K4Li2AlGaP4 (I222) by DFT (r2SCAN) -> volume 23.0 A^3/atom
Hf3V (Cmcm) by PET-OMat-S (machine-learned potential) -> volume 20.3 A^3/atom
palmierite-type Ba3V2O8, +1% biaxial strain in the (0001) plane by hybrid DFT (HSE06) -> theoretical E_gap 5.44 eV [experiment: unstrained Ba3V2O8 (R-3m): band gap 3.8 eV (powder, diffuse reflectance)]
Zr2SnSSe5 (Cm), -0.8% biaxial strain in the (001) plane by DFT (r2SCAN) -> theoretical E_gap 0.29 eV
TiSi3NbC5 (P3m1) by MACE-MPA-0 (machine-learned potential) -> bulk modulus K 189 GPa
ZnGeO3 (Amm2) by DFT (LDA) -> theoretical E_gap 1.33 eV
S (Cmme) by r²SCAN+D3(BJ)+SOC -> harmonic mean of the directional hole effective masses 0.596 mₑ
BaCaMnO4 (I4mm) by vdW-DF -> magnetization M 0.00 μ_B/atom
BaSr3Pd (I4mm) by hybrid DFT (HSE06) -> volume 48.6 A^3/atom
MnBeSe2 (P-4m2), spins parallel by EV93 -> maximum spin magnetic moment on a single atom 4.298 Bohr magnetons
La2Y3LuO9 (P3m1) by SevenNet-0 (machine-learned potential) -> volume 14.6 A^3/atom
Gd2NiZn3 (Pmm2), +1.5% uniaxial strain along [010], other dimensions held by DFT (r2SCAN) -> density of electronic states g(E) within roughly 0.2 eV on either side of the Fermi level 0.677 states/eV per atom, spin polarization near E_F 12.93 %, maximum spin magnetic moment on a single atom 6.912 Bohr magnetons
HfTiNi2Si2 (R3m), -0.5% biaxial strain in the (0001) plane by TM -> volume 14.7 A^3/atom
Al4S4BrClI2 (P1) by PBEsol+D3(BJ) -> electron band mass 0.58 mₑ
HgMg3STe3 (R3m) by DFT (r2SCAN) -> volume 31.2 A^3/atom
Si2N2O (Cmc2_1), +2.4% shear strain between [100] and [010] by TASK -> electron band mass 0.47 mₑ
Fe2Ni9Pb (P4/mmm) by DFT (r2SCAN) -> theoretical E_gap 0.00 eV
Sr4CuAg3Zn2 (Cm), -1% biaxial strain in the (001) plane by r²SCAN+D3(BJ) (remark: doubtful) -> density of electronic states g(E) within roughly 0.2 eV on either side of the Fermi level 0.458 states/eV per atom
Ca4HfZr3S12 (Pm) by MACE-MPA-0 (machine-learned potential) (remark: without LO-TO splitting) -> highest phonon wavenumber at q = 0 (without LO–TO splitting) 349 1/cm
LaBi (Fm-3m) by DFT (r2SCAN) -> formation energy per atom -1.32 eV atom⁻¹ [experiment: formation enthalpy -1.15 eV/atom (NaCl type)]
Y3CuSe6 (P-1), +2% uniaxial strain along [001] by optB88-vdW -> density of electronic states g(E) within roughly 0.2 eV on either side of the Fermi level 0.295 states/eV per atom
MgInSnAs (P4mm) by SevenNet-l3i5 (machine-learned potential) -> single-crystal elastic constant C11 36.13 GPa, single-crystal elastic constant C12 29.09 GPa, single-crystal elastic constant C13 20.83 GPa, single-crystal elastic constant C33 29.07 GPa, single-crystal elastic constant C44 -3.37 GPa
Pd3In2 (Fddd) by SevenNet-l3i5 (machine-learned potential) -> volume 18.2 A^3/atom
CuInSTe (R3m) by PET-OMat-S (machine-learned potential) (remark: without LO-TO splitting) -> highest phonon wavenumber at q = 0 (without LO–TO splitting) 238 1/cm
ordered Ga0.25Al0.75As (R3m) by DFT-PBEsol -> volume 22.9 A^3/atom
Pt2Ge3Se5 (R-3m), at 12 GPa by DFT (r2SCAN) -> theoretical E_gap 0.00 eV
Rb2LiNF6 (Fm-3m) by DFT-PBEsol -> Voigt-Reuss-Hill Poisson ratio ν_VRH 0.315
MgZn6Se5Te2 (R3m), +1.6% biaxial strain in the (0001) plane, other dimensions held by DFT-PBEsol -> E_strain 4.615 meV per atom, average in-plane normal stress (+ tensile, − compressive) 1.972 GPa
BaZrO3 (P21/m) by hybrid DFT (HSE06) -> calculated density 4.140 g cm⁻³, mean nearest-neighbour distance 2.086 Å, lattice parameter a 5.961 Å, unit cell dimension b 5.736 Å, c-axis lattice parameter 6.799 Å, lattice parameter β (conventional cell) 107.4 ° [experiment: BaZrO3 (cubic, Pm-3m): density 6.26 g/cm³ (theoretical (X-ray) density)]
Ca2ZnAsSb (Cmc2_1) by DFT-PBEsol -> formation energy per atom -0.90 eV atom⁻¹
BaLa4Y4 (I4/mmm) by vdW-DF-cx -> formation energy per atom 0.07 eV atom⁻¹
Cs2LuInI6 (P4/mmm), P4/mmm order with 33% unlike pairs by hybrid DFT (HSE06) (remark: doubtful: it includes the strain energy of another functional's geometry) -> energy relative to the ordered Fm-3m structure 90.99 meV per atom